First-principles data

Crystal  Space group  System  measured  Theory  Remark  Top optical phonon [cm⁻¹]
3R-tantalum(IV) sulfide  -  +2% biaxial strain in the (0001) plane, other dimensions held  unstrained TaS2 (2H, P63/mmc): highest zone-centre phonon = 400 cm⁻¹ (Raman spectroscopy)  HSE06+D3(BJ)  without LO-TO splitting  417
MgNa2SnTe4  I-4  on the lattice of MgAg2SnTe4  -  GGA-PBEsol  without LO-TO splitting  282